r²SCAN predicts that inverse perovskite Er3InN(110) has an electron work function of 2.81 eV.

r2SCAN+rVV10 gives RbPb2Sn2 (I4/mmm, no. 139) an average volume per atom of 34.7 Å³ per atom.

r²SCAN predicts that BiSc3S6 (P2_1/m, no. 11) has a phonon thermal conductivity κph in the direction where it is highest, from the Boltzmann equation with r2SCAN at room temperature of 2.43 W/(m·K).

r²SCAN predicts that TbCuSn2 (P4/nmm, no. 129) has a formation energy per atom of -0.49 eV atom⁻¹.

r²SCAN gives WRu4Ga3 (Im-3m) a formation energy per atom of -0.30 eV atom⁻¹.

r²SCAN predicts that Hg2Ir2O7 (Fd-3m, no. 227) has an average volume per atom of 12.1 Å³ per atom.

G₀W₀@r2SCAN gives Sm(OH)2Br (P2_1/m, no. 11) (remark: 4f levels left out) a minimum vertical gap from one-shot GW before the excitonic correction of 6.85 eV.

r2SCAN+rVV10 gives TlEr3Te2 (Immm, no. 71) (remark: 4f moments left out) a total magnetic moment per atom of 0.00 Bohr magnetons per atom.

HSE06 predicts that MgZnS2 (I-42d) has a calculated minimum direct energy gap of 3.98 eV.

r²SCAN gives anti-ThCr2Si2-type La2BiO2 a bulk modulus B0 of 64 GPa.

Experimentally, CoAs2 (P21/c) has a thermal conductivity of 11.7 W/(m K) (polycrystal, 300 K, total thermal conductivity). Boltzmann equation in r2SCAN predicts that monoclinic cobalt diarsenide has a relative coherence contribution to the lattice thermal conductivity at room temperature (BTE, r2SCAN) of 0.58 %, a ratio of the largest to the smallest principal lattice thermal conductivity at room temperature calculated with r2SCAN of 1.44, a lattice thermal conductivity along the least conductive direction at room temperature (r2SCAN) of 21.59 W/(m·K), a mean fractional phonon linewidth ⟨Γ/ω⟩ at room temperature from r²SCAN of 0.3 % and a directionally averaged lattice thermal conductivity κL at room temperature from the r2SCAN phonon BTE of 27.84 W/(m·K).

r²SCAN gives the (110) surface of CuHg2AlS4 (I-4) a surface energy of 0.54 J/m².

r²SCAN gives tetrataenite (FeNi) a formation energy per atom of -0.10 eV atom⁻¹.

r2SCAN, with independent particles predicts that La3ZrPd12 (P4/mmm, no. 123) has a film extinction coefficient at 248 nm of 2.85 and a real part of the film's complex refractive index at 248 nm of 2.08.

r2SCAN+U, Reuss's bound at 300 K gives copper iodate (Cu(IO3)2) (P2_1, no. 4) a Reuss-averaged bulk modulus at room temperature from r2SCAN with a Hubbard U correction of 26.9 GPa.

Meep, on r2SCAN with the gap of HSE06 gives SrPbTi2O6 (Amm2, no. 38) (gap: HSE06, wavelength: 633, pitch: 285, height: 316) a zone efficiency of a planar lens at 633 nm of 52 %.

vdW-DF-cx predicts that AsTeSe4 (C2/m, no. 12) has a formation energy per atom of -0.02 eV atom⁻¹.

r2SCAN+rVV10 predicts that In2AlP3 (I-4m2) has an average volume per atom of 23.6 Å³ per atom.

r2SCAN+rVV10 gives MnIr2(101) (Cm, no. 8) a surface energy of 2.79 J/m².

r2SCAN+U gives Ba2Cr2Ti4O13 (C2/m) a rigidity modulus of 75 GPa and an elastic modulus (E) of 192 GPa.

r²SCAN predicts that Zr2Cd3 (I4/mmm, no. 139) (remark: the magnetic order is undecided) has a maximum atomic magnetic moment μ_max of 0.51 μ_B, a μ0M of 0.16 T, an absolute spin polarisation at the Fermi level of 20 % and an energy by which FM order is favored over the best competing order of 1 meV per magnetic atom.

Meep, on r2SCAN predicts that AgCdTe4 (P2_1/c, no. 14) has a wire-grid PER at 193 nm of 20.4 dB and a wire grid polarizer transmission (193 nm) of 30 %.

When In2O3 (Ia-3) is measured, the band gap is 2.7 eV. r²SCAN predicts that bixbyite In2O3 (Ia-3) has a calculated minimum direct energy gap of 1.65 eV.

PBEsol predicts that Y3CuAl3Si2 (P-62m, no. 189) has an electrical resistivity at 300 K of 36.2 μΩ cm.

a photodiode's simulation (drift-diffusion, with HSE06's gap and carriers and r2SCAN+rVV10's spectrum) gives YInSe3 (Pnma, no. 62) (wavelength: 850, thickness: 600, diameter: 5, bias: 1.2, gap: HSE06, bands: hse06) a photodetector bandwidth of 3.29 GHz, a QE at 850 nm of 22 %, a bandwidth-efficiency product (BEP) of 0.73 GHz and a photodiode saturation current density of 1876.7 A/cm².

r2SCAN+U gives Nb2MoO6 (P2/c, no. 13) a density ρ of 5.84 g/cm^3 and a ΔE vs. competing phases of 72 meV per atom.

strained cells' levels (r2SCAN, without spin-orbit coupling) gives BaSnS2 (P2_1/c, no. 14) an electron deformation potential of 3.3 eV.

DD-r2SCANH with spin-orbit coupling predicts that ordered BeTe0.6Se0.4 (I-4m2, no. 119) has a calculated E_gap of 2.80 eV.

r²SCAN gives Y2AuSe (Cmcm, no. 63) an average volume per atom of 24.2 Å³ per atom.

Boltzmann equation in r2SCAN+rVV10, with Al's mass set to 108 gives chalcopyrite silver aluminium telluride (temperature: 300, mass of: Al, mass: 108.0) a relative coherence contribution to the lattice thermal conductivity at room temperature (BTE, r2SCAN, one element's mass changed) of 5.11 %, a 4-phonon to total scattering rate ratio τ_4ph⁻¹/τ_tot⁻¹ for heat-carrying modes with one element's mass rescaled (phonon BTE, r2SCAN, 300 K) of 25.1 %, a phonon mean free path at 50% cumulative lattice thermal conductivity at room temperature (BTE, r2SCAN, one element's mass changed) of 72.2 nm, a κL along a at room temperature (BTE, r2SCAN, one element's mass modified) of 1.70 W/(m·K), a κl,b (300 K, BTE, r2SCAN, mass substitution on one element) of 1.70 W/(m·K) and a c-axis lattice thermal conductivity at room temperature from the Boltzmann transport equation in r2SCAN with the atomic mass of one element altered of 1.76 W/(m·K).

r²SCAN gives LaIr2Zn2 (I4/mmm) a total magnetic moment per atom of 0.00 Bohr magnetons per atom.

In the lab, Li2AuSn (F-43m) shows a volume of 16.68 Å³/atom (diffraction). r²SCAN gives Li2AuSn (F-43m) an average volume per atom of 17.0 Å³ per atom.